First-principles data

Q: What does r²SCAN's bands fitted to HSE06's (with spin-orbit coupling) give for tetragonal BaNiC2 (P4_1, tetragonal) (temperature: 600, bands: hse06, carriers: holes, doping: 19)?
A: The band gap of the bands used, in HSE06 with spin-orbit coupling is 1.60 eV.

Q: What does PBEsol give for cubic CoCuBe4 (F-43m, cubic)?
A: The bulk modulus is 165 GPa.

Q: What does Boltzmann equation in r²SCAN+rVV10 give for InGeSe3 (P-31m)?
A: The share of the lattice thermal conductivity that is tunnelling between modes at 300 K by the Boltzmann equation in r2SCAN is 4.00 %, the ratio of the best direction's lattice thermal conductivity to the worst's at 300 K by the Boltzmann equation in r2SCAN is 3.55, the lattice thermal conductivity in its worst direction at 300 K by the Boltzmann equation in r2SCAN is 1.29 W/(m K), the mean width of the phonons, as a share of their frequency, at 300 K by the Boltzmann equation in r2SCAN is 1.90 % and the mean lattice thermal conductivity in r2SCAN with dispersion forces at 300 K is 3.5 W/(m K).

Q: What does r²SCAN give for orthorhombic Fe2Pd3 (Cmcm, orthorhombic)?
A: The formation energy is -0.11 eV/atom.

Task: estimate the r²SCAN+rVV10 result for orthorhombic Pr4BiPdSe3 (Amm2, orthorhombic).
Answer: ratio of the second-greatest to the greatest of the three principal plasma energies 0.98, share of sunlight that a flat surface absorbs 55 %, transmittance of daylight through a film 10 nm thick 47 %, plasmonic quality −ε1/ε2 at 633 nm 0.00, reflectance at 633 nm 33 % and contrast of the reflectance between polarisations at 633 nm 12 points

Task: estimate the r²SCAN result for 6H-AlAs.
Answer: volume 22.9 Å³/atom
Experimentally, AlAs (F-43m) has a volume of 22.67 Å³/atom (diffraction).

Q: What does r²SCAN give for Ti2Ni2In (P4/mbm)?
A: The density is 7.39 g/cm³, the energy above competing phases is 5 meV/atom, the cohesive energy is 4.65 eV/atom and the states at Fermi level is 0.53 per eV per atom.

Q: What does r²SCAN give for orthorhombic Ac2BiO2 (Cmce, orthorhombic)?
A: The formation energy is -2.89 eV/atom.